Computed values

| crystal | symmetry | system | theory | remark | top optical phonon [cm⁻¹] | experiment |
|---|---|---|---|---|---|---|
| BaPbTi2O6 | No. 123 | - | PET-OMAD-S (machine-learned potential) | without LO-TO splitting | 666 | - |
| RbAuSe | Cmcm | +2.4% biaxial strain in the (100) plane | PBEsol | without LO-TO splitting | 230 | - |
| Ga5AlN3Sb3 | Pm | - | MACE-MPA-0 (machine-learned potential) | without LO-TO splitting | 658 | - |
| monoclinic NiP2 | No. 15 | - | PBE | without LO-TO splitting | 446 | - |
| AlSb | F-43m | - | PET-OMat-S+D3(BJ) (machine-learned potential) | without LO-TO splitting | 317 | highest zone-centre phonon 319 cm⁻¹ (infrared reststrahlen reflectivity) |
| Cs2RbPb3I9 | No. 164 | - | PBE | without LO-TO splitting | 119 | - |
| A15 V3As | No. 223 | (110) biaxial strain, ε = +0.5% | r2SCAN | without LO-TO splitting | 319 | - |
| TaW | No. 65 | (100) biaxial strain, ε = -2.4% | PBE | without LO-TO splitting | 203 | - |
| ordered Ga0.5Al0.5Sb0.25As0.75 | No. 115 | - | PET-OMAD-S (machine-learned potential) | without LO-TO splitting | 355 | - |
| ordered Sn0.5Si0.5O2 | No. 150 | - | LDA | without LO-TO splitting | 1173 | - |
| InNO4 | P3121 | - | MACE-MPA-0 (machine-learned potential) | without LO-TO splitting | 954 | - |
| Al6P5N | No. 157 | (0001) biaxial strain, ε = -1.2% | PBEsol | without LO-TO splitting | 612 | - |
| PbGe7 | No. 156 | - | SevenNet-0 (machine-learned potential) | without LO-TO splitting | 207 | - |
| Ga2AlInAsBi3 | No. 8 | - | MACE-MPA-0 (machine-learned potential) | without LO-TO splitting | 255 | - |
| NbRuCoAl | No. 99 | under uniaxial strain of +1% in the [001] direction | PBEsol | without LO-TO splitting | 372 | - |
| FeTeSe | Pmn21 | - | PBEsol | without LO-TO splitting | 295 | - |
| B2 TiRu | - | under uniaxial strain of +3% in the [001] direction | PBE | without LO-TO splitting | 212 | - |
| TaNbCo6 | P4/mmm | - | LDA | without LO-TO splitting | 277 | - |
| Co4NiSi10 | No. 139 | - | PET-OMat-S (machine-learned potential) | without LO-TO splitting | 380 | - |
| VNiSi | F-43m | - | PBEsol | without LO-TO splitting | 338 | - |
| ordered Hf0.125Ti0.875Si | No. 8 | - | PET-OMat-S (machine-learned potential) | without LO-TO splitting | 456 | - |
| Zn6SSe4Te | No. 156 | - | MACE-MPA-0 (machine-learned potential) | without LO-TO splitting | 289 | - |
| CuAu-ordered Ga0.5Al0.5N | No. 115 | under uniaxial strain of +3% in the [001] direction, other dimensions fixed | PBE | without LO-TO splitting | 653 | - |
| Ru3Ni | No. 187 | - | WC | without LO-TO splitting | 277 | - |